formula & symmetry & system & method & remark & result & experiment \\
\hline
ScAlN2 & #12 & +2% uniaxial strain along [100] & GGA-PBEsol & - & calculated energy band gap 0.62 eV & - \\
Ti2Ag3 & #12 & - & r²SCAN & - & lowest optical phonon frequency at Γ (imaginary shown as negative) 110.5 1/cm & - \\
Mg3Y & #139 & - & HSE06 & - & average volume per atom 25.0 Å^3/atom & - \\
As2SSe2 & R-3m & -3% biaxial strain in the (0001) plane & CHGNet 0.3.0+D3(BJ) (machine-learned potential) & - & average volume per atom 21.3 Å^3/atom & - \\
GaOF & #160 & at 6 GPa & rVV10 & - & average volume per atom 10.8 Å^3/atom & - \\
InAlO3 & R3c & - & GGA-PBEsol & - & C33 252.3 GPa; C44 92.91 GPa; ν (Hill average) 0.264; longitudinal sound velocity v_l (polycrystalline) 7.155 km s⁻¹; transverse elastic wave velocity in the polycrystal 4.050 km s⁻¹; Debye temperature derived from elastic moduli 618.2 K & - \\
Rb2CaThS4 & #10 & - & MACE-MPA-0 (machine-learned potential) & - & average volume per atom 29.9 Å^3/atom & - \\
Ru5Cu & #189 & - & HSE06 & - & average volume per atom 13.0 Å^3/atom & - \\
cristobalite-type germanium oxide & #92 & -0.5% biaxial strain in the (100) plane & r²SCAN & - & calculated lowest direct bandgap 4.197 eV & unstrained GeO2 (rutile, P42/mnm): band gap 4.68 eV (10 K, optical absorption) \\
cubic perovskite CsMgCl3 & Pm-3m & - & HSE06+BSE & - & binding energy of the first direct exciton 0.549 eV; lowest bright exciton energy 5.168 eV; BSE refractive index at 589 nm 1.855 & - \\
ZrTaSi & #139 & +4.5% shear strain between [001] and [100] & r²SCAN & - & electronic DOS in a window of about ±0.2 eV centered on the Fermi energy 0.481 states/eV per atom; ΔE vs. the undeformed cell 10.52 meV/atom; tangential stress 4.115 GPa & - \\
Na3AgBr3I & #8 & - & GGA-PBEsol & - & calculated lowest direct bandgap 2.848 eV & - \\
Rh2Ge & #189 & - & GGA-PBEsol & without LO-TO splitting & top zone-centre optical mode 295 1/cm & - \\
TiZnNi6 & Cmmm & on the lattice of ZrTiNi6 & r²SCAN & - & electronic DOS in a window of about ±0.2 eV centered on the Fermi energy 1.003 states/eV per atom; electron spin polarization in an energy window around E_F -60.21 %; highest spin magnetic moment among all atomic sites 0.562 Bohr magnetons & - \\
lithium tetrafluoroaurate & #140 & - & HSE06 & - & volumetric mass density 6.086 g/cm3; average nearest-neighbour interatomic distance 1.996 angstrom; a-axis lattice constant 5.476 angstrom; length of lattice vector c 10.19 angstrom; mean Li-site bond distance (CN = 8) 2.340 angstrom & - \\
ScAl3N4 & Amm2 & +2% biaxial strain in the (010) plane & GGA-PBEsol & - & ΔE vs. the undeformed cell 9.589 meV/atom; average in-plane stress (tensile positive) 6.808 GPa & - \\
Ga2S2Te & #9 & -3% uniaxial strain along [100] & r2SCAN+SOC & - & average volume per atom 25.6 Å^3/atom & - \\
TiIr5P & #123 & - & PET-OMat-S (machine-learned potential) & - & formation energy from the elements -0.54 eV per atom & - \\
Cu2CdSnSe3Te & #8 & -1.5% biaxial strain in the (010) plane & LDA & - & average volume per atom 24.4 Å^3/atom & - \\
SrOBr & C2/m & - & PET-MAD-S 1.6+D3(BJ) (machine-learned potential) & without LO-TO splitting & top zone-centre optical mode 882 1/cm & - \\
Sr2P & #58 & - & GGA-PBEsol & - & calculated energy band gap 0.00 eV & - \\
BaLuO6Br & #149 & - & GGA-PBEsol & doubtful & one-third of the trace of the high-frequency dielectric tensor 4.100; orientationally averaged refractive index in the long-wavelength limit 2.025 & - \\
CsCu3SSe & #156 & - & HSE06 & - & average electron effective mass 0.47 mₑ & - \\
IrRuGe & #189 & - & r2SCAN+SOC & - & calculated energy band gap 0.00 eV & - \\
Li3ClI2 & #44 & - & PET-OMat-S+D3(BJ) (machine-learned potential) & - & lowest optical phonon frequency at Γ (imaginary shown as negative) 42.92 1/cm & - \\
SrPbTeO6 & #149 & +4.5% shear strain between [0001] and [11-20] & GGA-PBEsol & - & ε_s 11.4 & - \\
Ge2S3 & #148 & +2% uniaxial strain along [0001], other dimensions held & rVV10 & - & lowest optical phonon frequency at Γ (imaginary shown as negative) 70.68 1/cm & - \\
Hf2V3Pt & R-3m & - & PET-OMAD-S (machine-learned potential) & - & lowest optical phonon frequency at Γ (imaginary shown as negative) 107.3 1/cm & - \\
MgOF & #12 & - & PBEsol+D3 & - & formation energy from the elements -2.61 eV per atom & - \\
Sr4PBiO & #107 & - & PET-MAD-S 1.6 (machine-learned potential) & - & lowest optical phonon frequency at Γ (imaginary shown as negative) 60.06 1/cm; κ_l,avg (300 K) 1.571 W/(m·K); lattice contribution to the thermal conductivity normal to the c axis at room temperature 1.757 W/(m·K); lattice thermal conductivity κ_L along c at room temperature 1.200 W/(m·K); average κ_L at room temperature (isotopically pure) 1.574 W/(m·K) & - \\
zinc-blende mercuric sulfide & - & +3% biaxial strain in the (001) plane, other dimensions held & WC & doubtful: the pseudopotential, basis or grid may have caused an error; without LO-TO splitting & top zone-centre optical mode 187 1/cm & HgS (F-43m): highest zone-centre phonon 177 cm⁻¹ (film, optical spectra) \\
Zn6SeTe3S2 & C2 & - & GGA-PBEsol & - & electronic DOS in a window of about ±0.4 eV centered on the Fermi energy 0.266 states/eV per atom & - \\